DFT results

1. Al₉Mn₄ [No. 194]: r2SCAN mean atomic volume 14.7 Å3/atom
2. B₅₄Ca₇F₈Li₈Rb₂ [No. 99]: r²SCAN+rVV10 mass per unit volume 2.57 g cm⁻³, decomposition energy ΔEd (compound minus competing phases) 34 meV atom⁻¹, atomization energy per atom 5.70 eV/atom
3. (121) Li₂NbO₆Ru surface [No. 13]: r2SCAN E_surf 0.87 J/m^2
4. InRhVO6 [Pmmn]: r2SCAN mass per unit volume 5.54 g cm⁻³, decomposition energy ΔEd (compound minus competing phases) 51 meV atom⁻¹, atomization energy per atom 5.07 eV/atom, total density of states (TDOS) at EF 0.10 per eV per atom
5. strontium dibromide (SrBr₂) [No. 62]: r2SCAN rutile-phase energy relative to the reference structure 30 meV atom⁻¹
6. (121) MgNNbO₅Sc₂ surface [No. 1]: r2SCAN E_surf 1.53 J/m^2
7. As₅La₃Mo [No. 54]: r²SCAN+rVV10 total magnetic moment per atom 0.00 Bohr magnetons per atom
8. IrO₅Ru₂ [No. 31]: r2SCAN mass per unit volume 9.09 g cm⁻³, decomposition energy ΔEd (compound minus competing phases) 53 meV atom⁻¹, atomization energy per atom 5.27 eV/atom, total density of states (TDOS) at EF 0.43 per eV per atom
9. C49 zirconium disilicide: r2SCAN mean atomic volume 16.7 Å3/atom; vs lab value: volume = 16.71 Å³/atom (diffraction)
10. SiTi₄ [No. 72]: r2SCAN mean atomic volume 16.3 Å3/atom
11. Cu₄F₂O₆Se [No. 5]: r²SCAN+U maximum local magnetic moment 0.70 Bohr magnetons, μ0M 0.00 T, energy of the lowest non-ferromagnetic order relative to the ferromagnetic state -9 meV per magnetic atom
12. AlScSi₂Yb [No. 136]: r2SCAN formation energy per atom -0.69 eV/atom
13. MgRu2O5 [Imm2]: r2SCAN mass per unit volume 5.99 g cm⁻³, decomposition energy ΔEd (compound minus competing phases) 141 meV atom⁻¹, atomization energy per atom 5.06 eV/atom, total density of states (TDOS) at EF 0.19 per eV per atom
14. CuO₃V [No. 161]: r²SCAN+U+rVV10 K0 150 GPa
15. CoGa₂Te₆V [No. 10]: r²SCAN+rVV10 mass per unit volume 6.39 g cm⁻³, atomization energy per atom 3.41 eV/atom, total density of states (TDOS) at EF 0.171 per eV per atom
16. Co₄Ga₈Rh [No. 123]: r2SCAN mass per unit volume 8.13 g cm⁻³, decomposition energy ΔEd (compound minus competing phases) 25 meV atom⁻¹, atomization energy per atom 3.89 eV/atom, total density of states (TDOS) at EF 0.41 per eV per atom